At the PBEsol level, the (11-20) surface plane of Cu₂FeAlO₄ (copper iron aluminum oxide) (No. 164) (slab thickness = 5.6 Å) shows a largest on-site spin moment of 3.370 μB.
According to PBEsol, the neutral V_P defect (site 1 of 2) in In₃P₂As (No. 186) (36-atom cell, μi = μi(pure element)) (remark: doubtful) has an energy of formation of 2.4 eV.
At the HSE06 level, the (11-20) surface plane of Al₂In₃P₄Sb (No. 160) (slab thickness = 4.1 Å) shows a mean distance to the closest neighbouring atom of 2.425 Å, a geometric slab thickness excluding atomic radii of 2.958 Å and a minimum nearest-neighbour distance of 2.292 Å.
Measurements on ZnSnO3 (R-3) find a band gap of 3.7 eV (powder, optical absorption). At the HSE06 level, zinc tin trioxide (ZnSnO₃) (No. 167) shows a theoretical Eg of 3.1 eV.
According to PBEsol, the (10-10) surface plane of MnK₂GeF₆ (No. 148) (slab thickness = 5.2 Å) has a mean distance to the closest neighbouring atom of 2.101 Å, a geometric slab thickness excluding atomic radii of 4.978 Å and a minimum nearest-neighbour distance of 1.904 Å.
At the r2SCAN+SOC level, Ca₃Pd₂ intermetallic (No. 148) shows a density of states within about 0.4 eV of the Fermi energy of 0.406 states/eV per atom.
At the PBEsol level, a neutral O vacancy (4-fold site) in BaTa2O6 (P4/mmm) (36-atom cell, from the pure elements) shows an energy of formation of 6.2 eV.
According to r2SCAN, KCsSSe (No. 156) has an electron band mass of 0.45 m0.